First-principles data

Within DFT (PBE), monoclinic Ga4Al4N5P3 (Pm, no. 6) (uniaxially strained by -0.75% along [001]) is found to have a V/N of 14.3 Å3/atom.
Within DFT (PBE), orthorhombic AgCu3Ni2Sn2 (Amm2, no. 38) is found to have a V/N of 14.8 Å3/atom.
monoclinic Sm2Fe17C2 (C2/m, no. 12) was studied in DFT (PBE), where its V/N equals 12.8 Å3/atom.
As measured, HgS (F-43m) has a volume of 25.05 Å³/atom (diffraction). Within DFT-LDA, rock-salt HgS is found to have a V/N of 19.9 Å3/atom.
Measurements on unstrained BeCl2 (Ibam) find a volume of 22.58 Å³/atom (diffraction). SiS2-type BeCl2 (uniaxially strained by +3% along [001]) was studied in rev-vdW-DF2, where its V/N equals 22.1 Å3/atom.
Within SevenNet-0 (machine-learned potential), trigonal Hf3Mo3C2N4 (P-3m1, no. 164) is found to have a V/N of 11.4 Å3/atom.
Experiment gives unstrained LaIrSi3 (I4mm) a volume of 18.04 Å³/atom (diffraction). Within PET-OMat-S (machine-learned potential), tetragonal LaIrSi3 (I4mm, no. 107) ((001) biaxial strain, ε = -2%) is found to have a V/N of 17.8 Å3/atom.
Within PBE+D3(BJ), monoclinic W2MoReTe8 (Pm, no. 6) is found to have a V/N of 24.4 Å3/atom.
Zn5Se2Te3 (R3m) (-1.2% biaxial strain in the (0001) plane) was studied in Stillinger-Weber (force field), where its V/N equals 25.7 Å3/atom.
Within PBE+D3(BJ), trigonal BiTaC2 (P3m1, no. 156) is found to have a V/N of 17.3 Å3/atom.
tetragonal ZnGaAlSe4 (I-4, no. 82) (under 2 GPa pressure) was studied in DFT (r2SCAN), where its V/N equals 23.2 Å3/atom.
Cu3Mg (P-3m1) (at 2 GPa) was studied in PET-OMat-S (machine-learned potential), where its V/N equals 13.4 Å3/atom.